First-principles data

Crystal	Space group	System	Method	Remark	Calculated bandgap energy [eV]	expt.
hexagonal AlGaSc2O6	P-6m2, no. 187	-	r²SCAN	-	3.84	-
rhombohedral GaInO3	R3c, no. 161	biaxial ε∥ = -1%, (10-10) plane	HSE06@PBE	-	3.38	unstrained GaInO3 (β-Ga2O3 type, C2/m): band gap 3.3 eV (approximate)
CuAu-ordered GaAlAs2	P-4m2	-1.5% biaxial strain in the (001) plane	HSE06@PBE	-	1.63	-
orthorhombic ZrAl2CaO6	Imm2, no. 44	-	LDA	-	3.55	-
MgCo3O4	P3m1	-	RPBE	-	0.00	-
alpha-quartz SiO2	-	-	PBE+D4	-	5.83	band gap 9.3 eV (quartz, single crystal, 298 K, indirect)
tetragonal ZrO2	I4/m, no. 87	-	r2SCAN+SOC	-	4.36	ZrO2 (phase not stated): band gap 5.8 eV (gate oxide)
tetragonal Ge2Zn2SeTe3	P4/mmm, no. 123	with the lattice vectors of Ge2Sn2SeTe3	PBE	-	0.00	-
orthorhombic YF3	Pnma, no. 62	-	HSE06@PBE	-	10.02	-
TiSiC2	P3m1	-0.8% biaxial strain in the (11-20) plane	r²SCAN	doubtful: the k-points may have missed a band edge, or a crossing of bands	1.34	-
GeS	-	sheet	r²SCAN	-	2.03	-
monoclinic NiCo3RuSi10	Cm, no. 8	-	r2SCAN+rVV10	-	0.00	-
orthorhombic TaYO4	Cmmm, no. 65	with the lattice vectors of ScTaO4	HSE06	-	4.16	TaYO4 (P2/c): optical gap 5.1 eV (at an unstated temperature, from absorption and luminescence, on a powder)
AlB3N4	Pmm2	-	GLLB-SC	-	5.49	-
trigonal Mo4SSe5Te2	P3m1, no. 156	P3m1-ordered, unlike-pair fraction 4%	PBE0@PBE	-	1.54	-
trigonal In2GaN3	P3m1, no. 156	with the lattice vectors of GaSc2N3	r2SCAN+rVV10	-	0.61	-
triclinic ZrHfSi2N4O2	P1, no. 1	with the lattice vectors of HfGeSi2N4O2	LDA+U	-	2.92	-
zinc-blende HgSe	F-43m	+1.2% biaxial strain in the (111) plane	PBEsol	-	0.00	unstrained HgSe (F-43m): band gap 0.0 eV (zero-gap material)
rhombohedral Sn3HfO8	R-3m, no. 166	-	HSE06@PBE	-	3.50	-
delafossite ScCuO2	R-3m, no. 166	-	HSE06	-	3.60	optical gap 3.88 eV (3-layer polytype, powder, UV-vis absorption spectra)
trigonal ZnMgO2	P3m1, no. 156	P3m1-ordered, unlike-pair fraction 33%	PBE	-	1.56	ZnMgO2 (alloy, P63mc): band gap 4.5 eV (film)
monoclinic Ga4TeSe3	P2/m, no. 10	biaxial ε∥ = +1.5%, (001) plane	PBE0@PBE	-	1.78	-
trigonal Al3PAs2	P3m1, no. 156	biaxial ε∥ = +0.5%, (11-20) plane	PBEsol	-	1.24	-
monoclinic CdBaN2C2S2Cl2	Pm, no. 6	with the lattice vectors of BaPbN2C2S2Cl2	HSE06@PBE	-	2.72	-
NaPt4Sb2	R-3m	on the lattice of NaCu4Sb2	r²SCAN	-	0.00	-
rhombohedral AlGaCu6F12	R-3m, no. 166	-	PBEsol	-	0.00	-
BiFeO3	P4mm	at 2 GPa	LDA	-	0.33	-
monoclinic In4NPAs2	Cm, no. 8	biaxial ε∥ = +2.4%, (001) plane	PBEsol	-	0.00	-
MoReTe4	P-6m2	at 6 GPa	rVV10	-	0.00	-
tetragonal TiZrPb2O6	P4/mmm, no. 123	-	PBE	-	1.69	-
Mn3NiN	P4/mmm	-1% uniaxial strain along [110]	PBEsol	-	0.00	-
InAlO3	R3	+2.25% biaxial strain in the (0001) plane	PBE	-	2.10	-